DFT results

Crystal & Space group & System & expt. & Method & Remark & Result \\
\hline
monoclinic Hf₃SnO₈ & P2 & Zr-on-Hf substitution (site 1 of 3), sublattice concentration 1/6 & - & GW (G0W0@r2SCAN) & - & calculated maximum gap around the Fermi energy 5.700 eV; calculated gap between the highest occupied and lowest unoccupied levels 5.700 eV \\
tetragonal GaAlPSb & P4̄m2 & - & - & HSEsol & - & calculated maximum gap around the Fermi energy 0.984 eV; calculated gap between the highest occupied and lowest unoccupied levels 0.984 eV \\
orthorhombic Ga₆N₃P₂As & C222 & S-on-P substitution, sublattice concentration 1/4 & - & hybrid DFT (HSE06) & - & calculated maximum gap around the Fermi energy 1.270 eV; calculated gap between the highest occupied and lowest unoccupied levels 0.000 eV \\
Li2PbF6 & R3 & Mg substituting for Li (site 1 of 2), 1 in 8 & - & hybrid DFT (HSE06) & doubtful: the run may have ended in a false, metastable or unconverged electronic or spin state & calculated maximum gap around the Fermi energy 4.698 eV \\
tetragonal Cd₂HgS₂Te & I4̄m2 & - & - & PBE0 & - & calculated maximum gap around the Fermi energy 1.600 eV; calculated gap between the highest occupied and lowest unoccupied levels 1.600 eV \\
Na3TaS4 & I-42m & V substituting for Ta, 1 in 5 & - & hybrid DFT (HSE06) & - & calculated maximum gap around the Fermi energy 3.079 eV; calculated gap between the highest occupied and lowest unoccupied levels 3.079 eV \\
tetragonal La₂MoO₆ & I4₁/acd & Ni-on-Mo substitution, sublattice concentration 1/4 & La2MoO6 (I41/acd): optical gap = 3.65 eV (at an unstated temperature, by reflection spectroscopy, on a powder) & hybrid DFT (HSE06) & - & calculated maximum gap around the Fermi energy 2.245 eV; calculated gap between the highest occupied and lowest unoccupied levels 1.373 eV \\
RbMgAuTe2 & C2/m & - & - & SCAN & - & calculated maximum gap around the Fermi energy 2.354 eV; calculated gap between the highest occupied and lowest unoccupied levels 2.354 eV \\
21R-SiC & R3m & - & band gap = 2.86 eV (21R, exciton energy gap, at 4.2 or 6 K) & hybrid DFT (HSE06) & - & calculated maximum gap around the Fermi energy 2.742 eV; calculated gap between the highest occupied and lowest unoccupied levels 2.742 eV \\
monoclinic CuSO₃ & C2/m & neutral Cu self-interstitial, 30-atom supercell & - & HSE03 & doubtful: the run may have ended in a false, metastable or unconverged electronic or spin state & calculated maximum gap around the Fermi energy 1.613 eV; calculated gap between the highest occupied and lowest unoccupied levels 0.000 eV; total magnetic moment per cell 0.001 μB; largest local magnetic moment (spin contribution) 0.649 μB \\
trigonal CdHg₄Zn₃S₈ & P3m1 & - & - & DFT (r2SCAN) & - & calculated maximum gap around the Fermi energy 0.464 eV; calculated gap between the highest occupied and lowest unoccupied levels 0.464 eV \\
β-Si3N4 & P63/m & Se substituting for Si, 1 in 12 & undoped Si3N4 (amorphous): band gap = 5.0 eV (approximate value) & hybrid DFT (HSE06) & - & calculated maximum gap around the Fermi energy 2.395 eV; calculated gap between the highest occupied and lowest unoccupied levels 2.395 eV \\
LaNiO6At & P312 & neutral La interstitial, 27-atom cell & - & hybrid DFT (HSE06) & - & calculated maximum gap around the Fermi energy 1.424 eV; calculated gap between the highest occupied and lowest unoccupied levels 1.424 eV; total magnetic moment per cell 3 μB; largest local magnetic moment (spin contribution) 0.900 μB \\
rhombohedral Zr₆CI₁₂ & R3̄ & neutral I vacancy (2-fold site), 38-atom supercell & - & hybrid DFT (HSE06) & - & calculated maximum gap around the Fermi energy 0.732 eV; calculated gap between the highest occupied and lowest unoccupied levels 0.732 eV; total magnetic moment per cell 1 μB; largest local magnetic moment (spin contribution) 0.222 μB \\
cubic MgTl₂ZnF₆ & Fm3̄m & Au-on-Zn substitution, sublattice concentration 1/4 & - & hybrid DFT (HSE06) & - & calculated maximum gap around the Fermi energy 2.382 eV; calculated gap between the highest occupied and lowest unoccupied levels 2.141 eV; total magnetic moment per cell 1 μB; largest local magnetic moment (spin contribution) 0.744 μB \\
In3Ga3PAs5 & Cm & - & - & hybrid DFT (HSE06) & - & calculated maximum gap around the Fermi energy 0.819 eV; calculated gap between the highest occupied and lowest unoccupied levels 0.819 eV \\
orthorhombic BaTi₂HfO₆ & Pmn2₁ & Rb-on-Ba substitution, sublattice concentration 1/4 & - & hybrid DFT (HSE06) & - & calculated maximum gap around the Fermi energy 2.310 eV; calculated gap between the highest occupied and lowest unoccupied levels 0.515 eV; total magnetic moment per cell 7 μB; largest local magnetic moment (spin contribution) 0.741 μB \\
InGaN2 & Pc & C substituting for N (site 3 of 4), 1 in 16 & In0.5Ga0.5N (alloy, wurtzite, P63mc): band gap = 1.75 eV (film, 295 K, optical absorption) & hybrid DFT (HSE06) & - & calculated maximum gap around the Fermi energy 1.272 eV; calculated gap between the highest occupied and lowest unoccupied levels 0.000 eV \\
beta-CuCNS & P6₃mc & Rh-on-Cu substitution, dopant: Rh, 25% & undoped CuCNS (P63mc): band gap = 3.6 eV & hybrid DFT (HSE06) & - & calculated maximum gap around the Fermi energy 0.923 eV; calculated gap between the highest occupied and lowest unoccupied levels 0.000 eV \\
famatinite-type InGa₃P₄ & - & Ge-on-In substitution, sublattice concentration 1/4 & - & hybrid DFT (HSE06) & - & calculated maximum gap around the Fermi energy 1.356 eV; calculated gap between the highest occupied and lowest unoccupied levels 0.000 eV \\
orthorhombic Ba₂SiO₄ & - & Ga-on-Si substitution, sublattice concentration 1/4 & - & hybrid DFT (HSE06) & - & calculated maximum gap around the Fermi energy 4.660 eV; calculated gap between the highest occupied and lowest unoccupied levels 0.292 eV; total magnetic moment per cell 1 μB; largest local magnetic moment (spin contribution) 0.447 μB \\
tetragonal SrAcO₂I & I4mm & Cl-on-I substitution, dopant: Cl, 11.1% & - & RS-DDH & - & calculated maximum gap around the Fermi energy 5.000 eV; calculated gap between the highest occupied and lowest unoccupied levels 5.000 eV \\
monoclinic CdZn₅S₅Se & Cm & neutral Zn vacancy (site 4 of 5), 36-atom supercell & - & rVV10 & - & calculated maximum gap around the Fermi energy 1.385 eV; calculated gap between the highest occupied and lowest unoccupied levels 0.000 eV \\
monoclinic NaH₃Co₂Mo₂O₁₀ & C2/m & Ga-on-Co substitution, sublattice concentration 1/4 & - & DFT (PBEsol) & doubtful & calculated maximum gap around the Fermi energy 0.349 eV \\
orthorhombic LaYSc₂O₆ & Pmn2₁ & neutral La vacancy, 40-atom supercell & - & HISS & - & calculated maximum gap around the Fermi energy 3.852 eV; calculated gap between the highest occupied and lowest unoccupied levels 2.602 eV; total magnetic moment per cell 3 μB; largest local magnetic moment (spin contribution) 0.840 μB \\
GeC & P3m1 & Ga substituting for Ge (site 5 of 5), 1 in 15 & - & DFT (LDA) & - & calculated maximum gap around the Fermi energy 1.714 eV; calculated gap between the highest occupied and lowest unoccupied levels 0.000 eV \\
tetragonal GeO₂ & I4/m & vanadium-on-Ge substitution, dopant: V, 8.33% & undoped GeO2 (rutile, P42/mnm): band gap = 4.68 eV & r2SCAN+D3(BJ) & - & calculated maximum gap around the Fermi energy 1.376 eV; calculated gap between the highest occupied and lowest unoccupied levels 1.035 eV \\
cassiterite (SnO₂) & - & Be-on-Sn substitution, sublattice concentration 1/8 & undoped SnO2 (tetragonal, P42/mnm): band gap = 3.6 eV & MS-B86bl & - & calculated maximum gap around the Fermi energy 1.698 eV; calculated gap between the highest occupied and lowest unoccupied levels 0.000 eV \\
wolframite-type InVO₄ & - & Zn-on-In substitution, sublattice concentration 1/4 & - & hybrid DFT (HSE06) & - & calculated maximum gap around the Fermi energy 2.345 eV; calculated gap between the highest occupied and lowest unoccupied levels 0.136 eV; total magnetic moment per cell 1 μB; largest local magnetic moment (spin contribution) 0.169 μB \\
K3Ta2NbO9 & Cmmm & neutral F interstitial, 30-atom cell & - & r2SCAN+rVV10 & doubtful: the cell isn't fully relaxed & calculated maximum gap around the Fermi energy 1.607 eV; calculated gap between the highest occupied and lowest unoccupied levels 1.607 eV \\
trigonal InGaAlN₃ & P3m1 & neutral Al-on-Ga antisite, 24-atom supercell & - & DFT (LDA) & - & calculated maximum gap around the Fermi energy 0.930 eV; calculated gap between the highest occupied and lowest unoccupied levels 0.930 eV \\
Ba4Ta2O9 & P63/m & - & - & hybrid DFT (HSE06) & - & calculated maximum gap around the Fermi energy 5.589 eV; calculated gap between the highest occupied and lowest unoccupied levels 5.589 eV \\